DFT results

Task: estimate the TM result for the Y-Ir compound Y3Ir [Cmcm, orthorhombic].
Answer: electronic density of states near the Fermi level (within about 0.2 eV) 1.179 states/eV per atom

Q: What does DFT-r2SCAN give for LaPdAl [Pnma]?
A: The electronic density of states near the Fermi level (within about 0.4 eV) is 0.437 states/eV per atom.

Task: estimate the DFT-r2SCAN result for tantalum vanadium germanide (TaVGe) [Imma, orthorhombic] (uniaxially strained by -1.6% along [100]).
Answer: lattice parameter along the a axis 4.863 angstrom, lattice constant b 5.195 angstrom, cell length c 7.069 angstrom, ρ 11.33 g/cm³, mean distance to the closest neighbouring atom 2.611 angstrom and distance from germanium to the closest atom in its first coordination shell 2.508 angstrom

Task: estimate the DFT (LDA) result for C2H4N2S2 [P21/c, monoclinic] (external pressure of 4 GPa) (remark: doubtful).
Answer: hole effective mass (harmonic mean over directions) 2.133 m_e

Q: What does DFT-r2SCAN give for the Sc-In compound Sc3In [Pm-3m, cubic]?
A: The volume per atom is 23.2 Å^3/atom.
In the lab, Sc3In (P63/mmc) shows a volume of 23.13 Å³/atom (diffraction).

Task: estimate the PET-OMAD-S (machine-learned potential) result for calcium copper oxide (CaCu2O3) [Pmmn, orthorhombic] (uniaxially strained by -1.5% along [100]).
Answer: volume per atom 12.0 Å^3/atom

Q: What does PET-OMAD-S (machine-learned potential) give for lithium barium copper arsenide (LiBa2CuAs2) [P-6m2, hexagonal]?
A: The stiffness matrix element C44 is 30.47 GPa, the Poisson's ratio (Hill) is 0.231, the isotropic aggregate V_P is 3.953 km/s, the speed of sound (shear waves, polycrystal) is 2.338 km/s and the Debye characteristic temperature from elastic data is 263.0 K.

Task: estimate the SCAN result for titanium germanide (Ti2Ge) [I4/mcm, tetragonal] (remark: doubtful: it includes the strain energy of another functional's geometry).
Answer: E_f -0.66 eV per atom

Q: What does vdW-DF-C09 give for ordered SnReSe2.5Te1.5 [P3m1, trigonal] (external pressure of 4 GPa) (remark: doubtful: the average over energy may be far from the value at the Fermi level itself, and can even change the other way)?
A: The electronic density of states near the Fermi level (within about 0.4 eV) is 0.582 states/eV per atom.

Q: What does DFT-PBEsol give for YSiGe [P-6m2] (P-6m2 order with 100% unlike pairs)?
A: The E_f is -0.55 eV per atom.

Task: estimate the DFT-r2SCAN result for ordered In0.2Al0.8P0.8Sb0.2 [R3m, rhombohedral].
Answer: hole effective mass (harmonic mean over directions) 0.287 m_e

Q: What does DFT-r2SCAN give for Ge3SSn3Te5 [Cm, monoclinic]?
A: The E_f is -0.15 eV per atom.

Task: estimate the DFT-PBEsol result for HfS8SiTiZr [I-4, tetragonal].
Answer: E_f -1.16 eV per atom

Task: estimate the MACE-MPA-0 (machine-learned potential) result for In4Ga2AlAs7 [C2] (+1.6% biaxial strain in the (001) plane).
Answer: E(ε) − E(0) 3.577 meV atom⁻¹ and ⟨σ_∥⟩ (tension positive) 1.315 GPa

Q: What does WC give for IrCoCu2Al6 [P3m1]?
A: The electronic density of states near the Fermi level (within about 0.2 eV) is 0.245 states/eV per atom.

Task: estimate the DFT-PBEsol result for wurtzite zinc telluride [P63mc, hexagonal] (uniaxially strained by +2% along [11-20]).
Answer: hole effective mass (harmonic mean over directions) 0.232 m_e, E(ε) − E(0) 1.977 meV atom⁻¹ and uniaxial stress (tension positive) 1.254 GPa
Measurements on unstrained ZnTe (F-43m) find a hole mass of 0.65 m_e (298 K).

Q: What does DFT-r2SCAN give for Co4CdIn3 [P4/mmm] (on the lattice of Co4ZnIn3)?
A: The mean distance to the closest neighbouring atom is 2.606 angstrom and the average distance from the Cd site to its 8 nearest neighbors is 2.643 angstrom.

Q: What does B1WC give for hafnium titanium tin sulfide (HfTiSnS6) [R-3, rhombohedral] (uniaxially strained by +2.25% along [11-20])?
A: The calculated smallest valence-to-conduction band gap at the same k-point is 1.581 eV.

Task: estimate the TM result for the Zn-Ni compound ZnNi3 [I4/mmm, tetragonal] (same cell size and shape as NbNi3).
Answer: magnetic moment 0.35 μ_B/atom

Q: What does DFT-HSE06 give for CaGaSbS [R3m]?
A: The calculated smallest valence-to-conduction band gap at the same k-point is 1.319 eV.

Task: estimate the MS1 result for Mg5Pb2S4Se3 [R3m, rhombohedral].
Answer: hole effective mass (harmonic mean over directions) 1.994 m_e

Q: What does DFT-r2SCAN give for rubidium gold sulfide (RbAu3S2) [C2/m, monoclinic]?
A: The ρ is 7.302 g/cm³, the mean distance to the closest neighbouring atom is 2.487 angstrom, the lattice parameter along the a axis is 19.95 angstrom, the lattice constant b is 4.425 angstrom, the cell length c is 8.347 angstrom and the interaxial angle β in the conventional cell is 113.9 °.

Task: estimate the PET-OMAD-S (machine-learned potential) result for the Y-Sc-In compound Y3ScIn4 [Im-3m, cubic].
Answer: bulk modulus B_0 62 GPa

Task: estimate the MACE-MPA-0 (machine-learned potential) result for the Lu-Hg-Pb compound LuHgPb [P63/mmc, hexagonal].
Answer: lowest optical-branch frequency at the BZ center (negative for an imaginary mode) -36.56 cm^-1